Calculated properties

Q: What does HSE06 give for hexagonal BaSe in P6₃/mmc, hexagonal?
A: The mass density is 4.986 g cm⁻³, the mean distance to the closest neighbouring atom is 3.307 Å, the cell parameter a is 4.552 Å, the c is 8.028 Å and the Se-site bond length averaged over the 6 nearest neighbours is 3.307 Å.
Experiment gives BaSe (cubic, Fm-3m) a density of 5.02 g/cm³ (298 K).

Task: estimate the PBEsol result for tetragonal Zr₄Pd₅In in P4/mmm, tetragonal (uniaxial strain ∥ [110]: +1%).
Answer: cell volume per atom 18.0 Å3/atom

Q: What does HSE06@PBE give for hexagonal Zn₄InAlO₇ in P6₃/mmc, hexagonal?
A: The calculated minimum direct band gap is 3.096 eV.

Task: estimate the HSE06 result for Ni5Au2Sb in I4/mmm (on the lattice of Ni5Mn2Sb).
Answer: density of states N(E) averaged over approximately EF ± 0.2 eV 0.413 states/eV per atom

Task: estimate the PBEsol+DMFT result for rhombohedral TlAgMnSnI₆ in R3, rhombohedral.
Answer: largest long-lived d-shell local moment in the paramagnetic state 4.865 μ_B and maximum short-time (τ = 0) d-shell moment 4.879 μ_B

Task: estimate the PBEsol result for Sr2NiTeO6 in Immm (spins 120° spiral).
Answer: largest atomic spin magnetic moment 1.414 μ_B and relative energy E_rel (ferromagnetic start = 0) -137.5 meV per Ni atom

Q: What does HSE06 give for tetragonal VNi₇Ge₂ in I4/mmm, tetragonal?
A: The density of states N(E) averaged over approximately EF ± 0.2 eV is 0.257 states/eV per atom.

Task: estimate the PET-MAD-S 1.6 (machine-learned potential) result for orthorhombic CSe₂ in Pbcn, orthorhombic (4 GPa) (remark: doubtful: it includes the strain energy of another functional's geometry).
Answer: ΔH relative to P42/mnm -19.70 meV/atom

Task: estimate the AM05 result for hexagonal IrNi₅ in P6̄2m, hexagonal (4 GPa).
Answer: density of states N(E) averaged over approximately EF ± 0.2 eV 1.598 states/eV per atom, DOS spin polarization near EF -52.06 % and largest atomic spin magnetic moment 0.691 μ_B

Task: estimate the r2SCAN result for monoclinic La₆As₂P₃Te in C2/m, monoclinic.
Answer: ΔHf -1.87 eV per atom

Task: estimate the WC result for L12 AgCu3 in Pm-3m.
Answer: wavenumber of the lowest-lying optical phonon at the Brillouin zone centre (negative if imaginary) 141.1 1/cm

Task: estimate the DSH result for cubic LiRa₂ReO₆ in Fm3̄m, cubic.
Answer: calculated E_gap 4.11 eV

Task: estimate the PBEsol+SOC result for tetragonal Ce₂HfN₂S₂ in I4/mmm, tetragonal.
Answer: density of states N(E) averaged over approximately EF ± 0.2 eV 1.693 states/eV per atom, largest atomic spin magnetic moment 0.837 μ_B and largest single-atom μ_orb (magnitude) 0.706 μ_B

Q: What does MACE-MPA-0+D3(BJ) (machine-learned potential) give for monoclinic Ca₄Zn₂N₂AsP in Pm, monoclinic?
A: The wavenumber of the lowest-lying optical phonon at the Brillouin zone centre (negative if imaginary) is 71.56 1/cm.

Q: What does SevenNet-l3i5 (machine-learned potential) give for Sn2GeSiP4 in I-4 (remark: doubtful: it relaxed to a cell whose proportions differ from the given one's by over 8%)?
A: The wavenumber of the lowest-lying optical phonon at the Brillouin zone centre (negative if imaginary) is -37.16 1/cm.

Task: estimate the HSE06 result for trirutile Ta₂VO₆ (under biaxial strain of +2% in the (001) plane) (remark: not the ground state).
Answer: calculated E_gap 1.13 eV

Q: What does MS1 give for tetragonal Ag₂Cu₂O₃ in I4₁/amd, tetragonal (remark: doubtful)?
A: The density of states N(E) averaged over approximately EF ± 0.4 eV is 0.448 states/eV per atom and the largest atomic spin magnetic moment is 0.000 μ_B.

Q: What does HSE06 give for orthorhombic MgScNO in Pbcm, orthorhombic (1.5 GPa)?
A: The average electron effective mass is 0.63 m_0.

Q: What does PBEsol give for CaCu5-type YCo₅ (uniaxial strain ∥ [112̄0]: +1%)?
A: The c is 3.882 Å, the mass density is 8.077 g cm⁻³, the mean distance to the closest neighbouring atom is 2.454 Å, the shortest bond length from Co to its first coordination sphere is 2.378 Å, the maximum first-shell Co–neighbour separation r_max is 2.439 Å and the mean transverse strain ε_trans is -0.323 %.
Experiment gives unstrained YCo5 (CaCu5 type, P6/mmm) a = 4.94, c = 3.98 Å. Experiment gives unstrained YCo5 (P6/mmm) a density of 7.6 g/cm³ (X-ray density).

Q: What does PBEsol give for orthorhombic NiAg₈In₅ in Amm2, orthorhombic?
A: The cell volume per atom is 18.0 Å3/atom.

Q: What does HSE06 give for cubic TiVO₃ in Pm3̄m, cubic (remark: not the ground state)?
A: The calculated E_gap is 0.00 eV.

Task: estimate the rev-vdW-DF2 result for trigonal Al₃B₃N₄As₂ in P3m1, trigonal (under biaxial strain of -1% in the (0001) plane).
Answer: density of states N(E) averaged over approximately EF ± 0.4 eV 0.098 states/eV per atom, strain energy 2.452 meV/atom and mean in-plane stress (negative in compression) -3.469 GPa

Q: What does PBEsol give for zircon-type HfSiO₄ (under biaxial strain of +1% in the (001) plane)?
A: The cell volume per atom is 10.9 Å3/atom.
Measurements on unstrained HfSiO4 (I41/amd) find a volume of 10.73 Å³/atom (diffraction).

Q: What does PBEsol+SOC give for Mg6MnAs2 in P-62m (+1.5% uniaxial strain along [0001])?
A: The magnetic moment per atom is 0.40 μ_B/atom.